Simulation summary

Crystal; Symmetry; Case; Theory; Remark; Result; experiment
Ga2AlP3; P3m1; -; GFN1-xTB (tight binding); -; volume 22 Å^3/atom; -
TiSiO4; P63; -; PBEsol; -; ΔH_f -3.0 eV/atom; -
CoNi6Cu; P4/mmm; -; PBEsol; -; "lattice parameter a 3.474 angstrom; lattice constant c 6.948 angstrom; density 9.400 g/cm3; nearest-neighbor distance averaged over all atoms 2.442 angstrom; shortest center-to-vertex distance in the Cu coordination polyhedron 2.456 angstrom; longest Cu bond length in the first coordination shell 2.476 angstrom"; -
CaAl2SnO6; R32; -; PBEsol; -; volume 10 Å^3/atom; -
NiAs-type chromium monotelluride; P6_3/mmc; +1.2% biaxial strain in the (11-20) plane; PBE; -; "average DOS within approximately ±0.2 eV of the Fermi level 0.701 states/eV per atom; degree of spin polarisation around E_F 38.32 %; largest local magnetic moment (spin contribution) 3.310 μ_B"; unstrained CrTe (NiAs type, P63/mmc): ordered moment 2.45 μB (for Cr)
Pb2ZrSnO6; P4/mmm; -; PBE; without LO-TO splitting; highest phonon wavenumber at q = 0 (without LO–TO splitting) 747 cm⁻¹; -
Ga2InAlSb4; P3m1; -; PBE+D3; doubtful; "arithmetic mean of the Voigt and Reuss shear moduli 21.91 GPa; Hill-averaged Young's modulus 56.87 GPa; c11 75.24 GPa; c12 41.03 GPa; c13 21.77 GPa; c33 102.0 GPa"; -
TiCo2Al; P4/mmm; -; PBEsol; -; compression modulus 192 GPa; -
BaMgF2I2; Cm; -; GLLB-SC; -; conduction-band effective mass 0.83 m_0; -
CsBa2AsBr2; P-6m2; -; PET-OMAD-S+D3(BJ) (machine-learned potential); -; lowest Γ-point phonon frequency excluding acoustic modes (imaginary reported as negative) 40.83 cm⁻¹; -
SrCu2O3; Cmmm; -3.6% biaxial strain in the (010) plane; PBEsol; -; volume 12 Å^3/atom; -
NaNdBiI; P4/mmm; -; r²SCAN+rVV10; doubtful: it includes the strain energy of another functional's geometry; ΔH_f -1.2 eV/atom; -
Be3InPAs2; P-6m2; -; PBE; -; ΔH_f 0.0 eV/atom; -
cubic CsPbBr3; Pm-3m; -; PBEsol; -; volume 40 Å^3/atom; volume 40.45 Å³/atom (diffraction)
PbGe2SnTe5; P3m1; +3% biaxial strain in the (0001) plane; rev-vdW-DF2; -; volume 31 Å^3/atom; -
MgZnO2; P3m1; +3% shear strain between [1-100] and [11-20]; MACE-MPA-0 (machine-learned potential); -; lowest Γ-point phonon frequency excluding acoustic modes (imaginary reported as negative) 126.8 cm⁻¹; -
HfSiC2; R3m; +2.25% biaxial strain in the (0001) plane; PBE; -; "E_strain 12.78 meV/atom; average in-plane stress (σ_xx + σ_yy)/2 (tensile > 0) 6.610 GPa"; -
CaCdSnH2; P3m1; on the lattice of SrCdSnH2; PBEsol; -; average DOS within approximately ±0.2 eV of the Fermi level 0.048 states/eV per atom; -
WGeO4; Pmn2_1; -; CHGNet 0.3.0 (machine-learned potential); doubtful: it relaxed to a cell whose proportions differ from the given one's by over 8%; volume 11 Å^3/atom; -
aluminum nitride (AlN); -; -2% uniaxial strain along [0001]; PBE+D2; -; conduction-band effective mass 0.30 m_0; -
TaNF; P3m1; -; rev-vdW-DF2; -; "average DOS within approximately ±0.2 eV of the Fermi level 0.863 states/eV per atom; avg. Fermi velocity v_F 2.135 10⁵ m/s"; -
YLuF6; P2/m; -; PBE0; -; computed lowest direct bandgap 10.45 eV; -
Cs2VPbBr6; Fm-3m; -; PBEsol; -; "lattice parameter a 11.06 angstrom; density 4.922 g/cm3; nearest-neighbor distance averaged over all atoms 2.890 angstrom"; -
AuInSn; F-43m; -; r2SCAN; -; computed band-gap energy 0.0 eV; -
SrB6; Pm-3m; -; PBEsol; -; lowest Γ-point phonon frequency excluding acoustic modes (imaginary reported as negative) 158.5 cm⁻¹; -
Ba2YNbO6; Fm-3m; -1.5% uniaxial strain along [111]; PBEsol; -; computed lowest direct bandgap 2.974 eV; unstrained Ba2YNbO6 (Fm-3m): band gap 3.8 eV (powder, diffuse reflectance)
AlPO4; P63mc; -; SevenNet-l3i5 (machine-learned potential); -; volume 18 Å^3/atom; AlPO4 (P3221): volume 12.88 Å³/atom (298 K, diffraction)
InAlPAs; R3m; -; HSE06@PBE; -; computed lowest direct bandgap 1.648 eV; -
MoVP2Br2; P-6m2; -; r²SCAN+rVV10; -; "density 4.746 g/cm3; nearest-neighbor distance averaged over all atoms 2.484 angstrom; lattice parameter a 3.485 angstrom; lattice constant c 12.26 angstrom; average distance from the Br site to its 3 nearest neighbors 2.690 angstrom"; -
zinc-blende aluminum phosphide; F-43m; +3% uniaxial strain along [001], other dimensions held; PBE; -; static dielectric constant ε_0 11; unstrained AlP (zincblende, F-43m): static permittivity 9.8
SiGe; R-3m; +3% biaxial strain in the (10-10) plane; PET-OMat-S (machine-learned potential); -; volume 23 Å^3/atom; -
NaTlO; P6_3mc; -0.5% biaxial strain in the (0001) plane; LDA; -; directional harmonic mean hole mass ⟨1/m_h*⟩⁻¹ 1.502 m_0; -